K3AlP2 (P-1): calculated and measured properties

### Volume
| source | value | notes |
|---|---|---|
| r2SCAN+rVV10 | 28.83 Å³/atom | calculated |
| expt. | 29.67 Å³/atom | diffraction |